DFT results

Crystal	Symmetry	System	expt.	Functional	Bulk modulus B0 [GPa]
B3 MgSe	-	-	MgSe (Fm-3m): bulk modulus = 62.8 GPa (powder, energy-dispersive X-ray diffraction under pressure)	r2SCAN+rVV10	51
tetragonal Pt-Ag-Ga compound Pt2AgGa	P4/mmm	-	-	r2SCAN	177
tetragonal titanium tantalum carbide Ti4TaC4	I4/m	-	-	r2SCAN	227
monoclinic magnesium nickel oxide Mg2Ni3O8	C2/m	-	-	r2SCAN+U	160
Hf2Cr2C3	C2/m	no spin	-	r2SCAN	228
GaTi2N MAX phase	-	-	bulk modulus = 189 GPa (anvil cell compression)	r2SCAN	172
orthorhombic cesium thallium antimonide CsTl4Sb2	Cmmm	-	-	r2SCAN+rVV10	27
tetragonal silver zinc gallium oxide AgZn2GaO4	I-42m	-	-	r2SCAN	136